crystal  space group  case  functional  cell volume per atom [Å3/atom]  expt.
NbMoCN  R3m  P = 2.5 GPa  DFT-LDA  10.4  -
Sr4Te3  R-3m  -1% strain applied along the [11-20] axis  DFT (PBEsol)  39.3  -
GdCuMnGe2  I-4m2  -3.6% biaxial strain in the (100) plane  DFT (PBEsol)  16.1  -
TaP  Cmcm  -  AM05  14.8  -
blue gold (AuIn2)  -  ε_biax = -0.5% in the (110) plane  DFT-LDA  22.8  unstrained AuIn2 (Fm-3m): volume = 22.91 Å³/atom (diffraction)
TiTaNb2Ge2  P4mm  -  r2SCAN meta-GGA  17.0  -
Ta3Nb2  R-3m  -  HSE06 hybrid DFT  18.0  -
K2H6GeO6  R-3  -  DFT (PBEsol)  9.5  -
HgZn4SSe4  R3m  -1% biaxial strain in the (10-10) plane  r2SCAN meta-GGA  23.0  -
Al6GaP3As4  R3m  -  GAM  22.4  -
NaAlSnO4  I-4  -  r2SCAN meta-GGA  15.5  -
TaTiCo4Al4  Cmmm  -  r2SCAN meta-GGA  13.4  -